Computed values

As measured, Sb2Te3 (layered quintuple-layer structure, R-3m) has a band gap of 0.2 eV (scanning tunneling spectroscopy). Calculations on Sb2Te3 in Cm with HISS yield a theoretical E_gap of 0.39 eV.

With DFT (r2SCAN), we obtain for SnMn2 in P4/nmm (remark: doubtful) an enthalpy of formation of -0.04 eV per atom.

With DFT (r2SCAN), we obtain for Nb5Mo3 in P4/mmm (at 3 GPa) a lowest zone-center optical phonon frequency (negative if imaginary) of 52.87 cm-1.

With PET-MAD-S 1.6 (machine-learned potential), we obtain for GaTi3C2 MAX phase a mean atomic volume of 12.6 Å^3/atom.

Calculations on Al3CoPt2 in P4/mmm with PET-OMAD-S (machine-learned potential) (remark: without LO-TO splitting) yield a highest Γ-point phonon frequency of 345 cm-1.

Calculations on KLiMgTe2 in I-4m2 with DFT (PBEsol) yield a mean atomic volume of 30.1 Å^3/atom.

Calculations on ordered Sc0.5In0.5N in R-3m with PET-OMAD-S (machine-learned potential) yield a lowest zone-center optical phonon frequency (negative if imaginary) of 145.9 cm-1.

With PET-MAD-S 1.6 (machine-learned potential), we obtain for BeZn3Se3Te in R3m a mean atomic volume of 22.8 Å^3/atom.

With DFT-LDA, we obtain for AuIr2Mg6 in P-3m1 a N(E) within ~0.2 eV of E_F of 0.398 states/eV per atom.

With DFT (PBEsol), we obtain for SnNi4Y in Cmmm an enthalpy of formation of -0.42 eV per atom.

With PET-OMat-S (machine-learned potential), we obtain for full-Heusler BiAuSr2 a mean atomic volume of 32.3 Å^3/atom.

With DFT (r2SCAN), we obtain for CdZn7Se2Te6 in Pmm2 (+1.6% biaxial strain in the (010) plane) a mean atomic volume of 28.4 Å^3/atom.

With DFT (PBEsol), we obtain for LaScS2 in P4/mmm a B_0 of 93 GPa.

Calculations on ordered In0.5GaAl0.5NAs in Pm (at p = 6 GPa) with PET-OMat-S (machine-learned potential) yield a lowest zone-center optical phonon frequency (negative if imaginary) of 51.03 cm-1.

With PBEsol+U, we obtain for VSrNO2 in P4mm (remark: doubtful) an electron effective mass of 0.66 mₑ.

With PBEsol+D3(BJ), we obtain for AlPS2TeSe in P1 a theoretical E_gap of 1.09 eV.